Simulation summary

With BEEF-vdW, we obtain for I1 N3 Sr1 in P2_1/m, no. 11 an atomic volume of 22.0 Å³ per atom.
With PET-OMat-S (machine-learned potential), we obtain for As1 Ga7 N2 P4 in R3m, no. 160 a ΔHf of -0.23 eV atom⁻¹.
Calculations on L12 TaRh3 in Pm-3m, no. 221 (+2.4% strain along [001], no Poisson relaxation) with r²SCAN yield an average DOS within approximately ±0.2 eV of the Fermi level of 0.510 states/eV per atom, an average vF of 5.397 10⁵ m/s, a strain energy Es of 11.27 meV per atom and a tension-positive uniaxial stress of 10.16 GPa.
Calculations on F1 Mn1 Se1 in P3m1, no. 156 with LDA yield an atomic volume of 16.3 Å³ per atom.
With HSE, we obtain for yttrium sesquiselenide in C2/c, no. 15 (lattice fixed to that of Sc2Se3) a theoretical direct band gap of 1.553 eV.
With r²SCAN-L, we obtain for FeCr2S4 in C2/m an atomic volume of 13.7 Å³ per atom. Measurements on FeCr2S4 (Fd-3m) find a volume of 17.85 Å³/atom (diffraction).
With GGA-PBEsol, we obtain for strontium metatantalate in C2/m, no. 12 an atomic volume of 14.6 Å³ per atom. Experimentally, SrTa2O6 (Pnma) has a volume of 13.12 Å³/atom (diffraction).
With PBEsol+D3(BJ), we obtain for Al1 Ba4 Ga4 Si3 in I-42m, no. 121 (remark: doubtful: it includes the strain energy of another functional's geometry) a ΔHf of -0.35 eV atom⁻¹.
With r²SCAN, we obtain for Al1 O3 Ti1 in R-3, no. 148 (+0.5% biaxial strain parallel to (0001)) a length of lattice vector a of 4.919 Å, a cell parameter along the c axis of 13.71 Å, a D_calc of 4.260 g cm⁻³, an average distance from each atom to its closest neighbor of 1.890 Å, a minimum first-shell distance around O of 1.859 Å and a maximum first-shell bond length around oxygen of 2.105 Å.
With r²SCAN+D3(BJ), we obtain for AgCuAl in P-6m2 an average DOS within approximately ±0.2 eV of the Fermi level of 0.176 states/eV per atom and an average vF of 12.60 10⁵ m/s.
With r²SCAN, we obtain for gamma-silicon nitride in Fd-3m, no. 227 (+2.4% strain along [001], no Poisson relaxation) a theoretical VBM–CBM gap of 3.79 eV. In experiments on unstrained Si3N4 (cubic spinel, Fd-3m), the band gap is 4.8 eV (powder, soft X-ray absorption and emission spectroscopy).
With DD-r²SCANH, we obtain for B4 Ga1 P4 Sb1 in I-4, no. 82 a theoretical VBM–CBM gap of 1.66 eV.
With GGA-PBEsol, we obtain for C1 F1 La1 N2 in Cmcm, no. 63 a ΔHf of -1.76 eV atom⁻¹.
With r²SCAN, we obtain for Al1 Cs1 S2 in C2/c, no. 15 (+2.4% axial strain in the [010] direction) a theoretical direct band gap of 4.045 eV.
With SevenNet-0 (machine-learned potential), we obtain for MgHgO2 in R-3m an incompressibility of 98 GPa.
With r²SCAN, we obtain for La1 Rh2 Ti2 in Fmmm, no. 69 a length of lattice vector a of 6.084 Å, a unit-cell parameter b of 6.088 Å, a cell parameter along the c axis of 10.76 Å, a D_calc of 7.339 g cm⁻³, an average distance from each atom to its closest neighbor of 2.687 Å and an average distance between Rh and its 5 nearest neighbours of 2.568 Å.
Calculations on Ga1 Lu1 Nb2 O8 in Cm, no. 8 with GGA-PBEsol yield a ΔHf of -2.73 eV atom⁻¹.
With r²SCAN-L, we obtain for HgSbP in Cm an average DOS within approximately ±0.2 eV of the Fermi level of 0.071 states/eV per atom.
Calculations on Ca1 K1 P1 in P4/nmm, no. 129 with rMGGAC yield a hole effective mass (harmonic mean over directions) of 0.773 mₑ.
With GGA-PBEsol, we obtain for Rb2CdF2Br2 in I4/mmm a static relative permittivity of 7.4.
With GGA-PBEsol, we obtain for In2 Lu1 N5 Sc2 in Imm2, no. 44 a ΔHf of -1.11 eV atom⁻¹.
Calculations on Ba1 K2 O7 Ta2 in I4/mmm, no. 139 (under an applied pressure of 8 GPa) with r²SCAN yield a lowest q = 0 optical phonon frequency ν_opt (minus sign if imaginary) of 73.94 cm-1.
With HSE, we obtain for Hg1 In2 Te4 in P-42m, no. 111 an atomic volume of 36.2 Å³ per atom. In the lab, Hg1 In2 Te4 (I-4) shows a volume of 33.81 Å³/atom (diffraction).
With HSE, we obtain for S1 Se1 Sn4 Te2 in R-3m, no. 166 (under an applied pressure of 1.5 GPa) an atomic volume of 28.0 Å³ per atom.